DFT results

According to DFT-HSE06, a (10-10) film of Zr3CoNi2Al3 (about 12 Å thick (on the ordered crystal's own axes)) has a computed band gap E_g of 0.00 eV.
At the DFT-HSE06 level, the (100) facet of tetragonal ScIn2AlN4 (I-4, tetragonal) (slab thickness = 4.8 Å) shows a computed E_g^dir of 1.643 eV.
At the DFT-HSE06 level, the (110) facet of monoclinic BaRuCoO5 (C2/c, monoclinic) (slab thickness = 10.4 Å) (remark: doubtful) shows a largest atomic spin magnetic moment of 2.956 Bohr magnetons.
According to DFT-r2SCAN, a neutral La-on-Al antisite in rhombohedral LaPd4ZnAl2 (R-3m, rhombohedral) (32-atom simulation cell, with respect to the elemental phases) has an energy of formation of 1.09 eV.
According to DFT-HSE06, tetragonal La3CoBi (I4/mcm, tetragonal) has a computed band gap E_g of 0.00 eV.
At the DFT-HSE06 level, monoclinic HfNbTi2C4 (Cm, monoclinic) shows a computed band gap E_g of 0.00 eV.
According to DFT-HSE06, a slab model of the (11-20) surface of Ta2Nb2C3 (around 8 Å in thickness, indices relative to the ordered structure's axes) has a computed band gap E_g of 0.00 eV.
According to N12, S substituting for Cl in a sheet of TeAsCl (1 in 12) (remark: doubtful: it includes the strain energy of another functional's geometry) has a substitution energy E_sub of 1.63 eV.
According to DFT (LDA), a 2D slab of monoclinic HfZrTi2S8 (C2/m, monoclinic) (1L) has an E_vac − E_VBM of 6.22 eV.
According to DD-RSH-CAM, trigonal CdI2 (P-3m1, trigonal) has a computed maximum gap around the Fermi energy of 3.855 eV and a computed E_LUMO − E_HOMO of 3.855 eV. As measured, CdI2 (4-layer polytype, P-3m1) has a band gap of 3.1 eV (film, 150 nm, 295 K, optical absorption).
At the DFT-r2SCAN level, tetragonal Ni8Sb (I4/mmm, tetragonal) shows an a of 7.553 Å and a unit cell dimension c of 3.605 Å.
According to DFT-PBEsol, a slab model of the (010) surface of Ti3V2C5 (ca. 8 Å thick) has a DOS near E_F (about ±0.2 eV) of 0.267 states/eV per atom.
According to SG4, Zr substituting for Pt in PtCu3 (Pm-3m) (1 in 8) has a DOS near E_F (about ±0.4 eV) of 0.435 states/eV per atom.
At the DFT-HSE06 level, Mg6Rh2Pd (P-3m1) shows a DOS near E_F (about ±0.4 eV) of 0.257 states/eV per atom.
At the rVV10+SOC level, monoclinic La2Ru2Ir2As3P (C2, monoclinic) shows a volume of 19.8 Å³/atom.
At the PET-OMAD-S (machine-learned potential) level, stannite Zn2CuGaSe4 (I-42m, tetragonal) shows a formation enthalpy of -0.56 eV/atom.
At the DFT-HSE06 level, Fr2NiHF3 (Fmm2) shows a formation enthalpy of -1.94 eV/atom.
According to DFT-r2SCAN, a substitutional C impurity at the B site in tetragonal HfCo2B2 (I4/mmm, tetragonal) (sublattice concentration 1/10) has an a of 3.426 Å, a unit cell dimension c of 8.451 Å, an average distance from the impurity site to the 5 nearest atoms of 2.003 Å and a change in average atomic volume of -0.826 %.
At the DFT-HSE06 level, AuAg5Zn6 (C2/m) shows a DOS near E_F (about ±0.4 eV) of 0.208 states/eV per atom.
According to HSE06+D3, a 2D slab of rhombohedral CrS2 (R3m, rhombohedral) (3-layer stack) (remark: doubtful) has an electron affinity of 4.82 eV.
According to DFT-r2SCAN, cubic CoPt3Al4 (Im-3m, cubic) has a density of 11.28 g cm⁻³, a nearest-neighbor distance averaged over all atoms of 2.620 Å, an a of 6.050 Å, an average distance between Co and its 8 nearest neighbours of 2.620 Å and an average distance between Pt and its 8 nearest neighbours of 2.620 Å.
According to DFT-r2SCAN, the (11-20) surface of YCuSi (P-6m2) (4.1 Å film) has a nearest-neighbor distance averaged over all atoms of 2.474 Å, a z_max − z_min of the slab's atomic positions of 2.059 Å and a shortest interatomic distance d_min of 2.279 Å.
At the DFT-PBEsol level, trigonal Ta3Cu2Al3 (P3m1, trigonal) shows a K_0 of 135 GPa.
At the DFT-r2SCAN level, the (10-10) facet of trigonal Y2ZrZn3 (P-3m1, trigonal) (slab thickness = 16.8 Å) shows a surface energy σ of 1.35 J/m^2.
At the DFT-r2SCAN level, a substitutional Ge impurity at the In site (site 2 of 6) in trigonal In6NP4As (P3m1, trigonal) (sublattice concentration 1/18) shows a computed E_LUMO − E_HOMO of 0.000 eV.
According to DFT-PBEsol, cubic PdNi4In (F-43m, cubic) has a DOS near E_F (about ±0.4 eV) of 1.184 states/eV per atom, a polycrystalline shear modulus in the Voigt-Reuss-Hill approximation of 69.28 GPa, a Hill-averaged Young's modulus of 185.6 GPa, a C11 of 270.9 GPa, a C12 of 153.4 GPa and a C44 of 77.32 GPa.
At the DFT-PBEsol level, a substitutional Na impurity at the Ga site in GaP (dopant: Na, 6.25%) (remark: doubtful: the moment doesn't fit the electron count, so bands are partly filled on this k-mesh) shows a cell spin magnetic moment of 0.889 Bohr magnetons and a largest atomic spin magnetic moment of 0.088 Bohr magnetons.
At the DFT-r2SCAN level, tetragonal LaPd2Al2 (P4/nmm, tetragonal) shows a DOS near E_F (about ±0.4 eV) of 0.678 states/eV per atom.
At the r²SCAN+D3(BJ) level, orthorhombic BaTiO3 (C2221, orthorhombic) shows a formation enthalpy of -3.45 eV/atom. When BaTiO3 (P4mm) is measured, the formation enthalpy is -394.8 kcal/mol.
At the MS-B86bl level, tetragonal In4GaAs5 (I-4, tetragonal) shows a computed E_LUMO − E_HOMO of 0.000 eV.
At the r²SCAN+D3(BJ) level, a substitutional In impurity at the Zr site in trigonal Zr2TiSe6 (P-3m1, trigonal) (sublattice concentration 1/8) shows an a of 3.715 Å, a unit cell dimension c of 18.24 Å, an average distance from the impurity site to the 6 nearest atoms of 2.730 Å and a change in average atomic volume of -0.350 %.
According to HISS, a neutral N-on-As antisite in Ti3CAsN (P-3m1) (48-atom cell) has a DOS near E_F (about ±0.4 eV) of 0.270 states/eV per atom.